First-principles data

zircon-type HoVO4; MS2; formation energy from the elements -3.10 eV/atom
D022 TiAl3; PET-OMATPES (a learned potential that was trained on r2SCAN), at its own relaxed structure and not DFT's; formation energy from the elements -0.43 eV/atom [experiment: formation enthalpy = -34 kcal/mol]
LiI (space group Fm-3m); HSE06+D3; formation energy from the elements -1.38 eV/atom [experiment: formation enthalpy = -64.6 kcal/mol (NaCl type, 298 K)]
monazite-type SrCrO4; PBEsol; formation energy from the elements -2.46 eV/atom [experiment: formation enthalpy = -1435 kJ/mol (monoclinic)]
anatase TiO2; SCAN; formation energy from the elements -3.38 eV/atom [experiment: formation enthalpy = -939.7 kJ/mol (anatase, 298 K)]
orthorhombic PbBr2; r2SCAN, corrected for spin-orbit coupling; formation energy from the elements -0.96 eV/atom [experiment: formation enthalpy = -66.6 kcal/mol (298 K)]
delafossite CuAlO2 (space group #166); HSE06+D3; formation energy from the elements -2.20 eV/atom
rock-salt PbS; BEEF-vdW; formation energy from the elements -0.59 eV/atom [experiment: formation enthalpy = -100.4 kJ/mol (298 K)]
TbVO4 (space group #141); PBE+D3; formation energy from the elements -3.06 eV/atom
chalcopyrite CdSnP2 (space group #122); r2SCANh; formation energy from the elements -0.19 eV/atom [experiment: formation enthalpy = -89.8 kJ/mol]
NaB15 (space group #74); r2SCAN+rVV10; formation energy from the elements -0.07 eV/atom
CoP2 (space group #14); PBE; formation energy from the elements -0.57 eV/atom
B27 FeB; AM05; formation energy from the elements -0.46 eV/atom [experiment: formation enthalpy = -71.1 kJ/mol (orthorhombic, 298.15 K)]
ReB4 (space group #194); r2SCAN0; formation energy from the elements -0.23 eV/atom
FeB-type MnB; r2SCAN+D4; formation energy from the elements -0.51 eV/atom [experiment: formation enthalpy = -75.3 kJ/mol (298 K)]
CrBr3 (space group R-3); r²SCAN; formation energy from the elements -1.09 eV/atom [experiment: formation enthalpy = -427 kJ/mol (298 K)]
monoclinic perovskite BiMnO3 (space group #15); PBE; formation energy from the elements -1.40 eV/atom
spinel Ge3N4; vdW-DF2; formation energy from the elements 0.32 eV/atom [experiment: Ge3N4 (phase not stated): formation enthalpy = -65.3 kJ/mol (298 K)]
rock-salt CdO; optB88-vdW; formation energy from the elements -1.22 eV/atom [experiment: formation enthalpy = -258.35 kJ/mol (single crystal, 298 K)]
1T-GeI2; BEEF-vdW; formation energy from the elements -0.35 eV/atom [experiment: formation enthalpy = -77.83 kJ/mol (powder, 298 K, solution calorimetry)]
monoclinic MoO2 (space group #14); revPBE+D3; formation energy from the elements -1.78 eV/atom [experiment: formation enthalpy = -588.9 kJ/mol (298 K)]
NaCl-type KH; rVV10; formation energy from the elements -0.30 eV/atom [experiment: formation enthalpy = -57.82 kJ/mol (B1, 298 K)]
B1 LiF; r2SCAN+D4; formation energy from the elements -3.19 eV/atom [experiment: formation enthalpy = -145.57 kcal/mol (298 K)]
B2 CuZn; BEEF-vdW; formation energy from the elements -0.09 eV/atom [experiment: formation enthalpy = -23.45 kJ/mol (β′, 298 K)]
beta-NaFeO2-type ZnGeN2; PBE; formation energy from the elements -0.16 eV/atom
Au2HfAl (space group #225); r2SCAN0; formation energy from the elements -0.56 eV/atom
B19 TiPd (space group #51); optB88-vdW; formation energy from the elements -0.56 eV/atom
CsCl-type LaAg (space group Pm-3m); PBE+D3; formation energy from the elements -0.22 eV/atom
LaVI5O16 (space group #14); LDA; formation energy from the elements -1.25 eV/atom
TmAu3 (space group #59); vdW-DF-cx; formation energy from the elements -0.77 eV/atom
Ni3TeO6 (space group #146); revTPSS; formation energy from the elements -0.87 eV/atom [experiment: formation enthalpy = -1265 kJ/mol (powder, 298 K, transpiration vapour pressure)]
ZrW2O8 (space group #198); r²SCAN; formation energy from the elements -2.66 eV/atom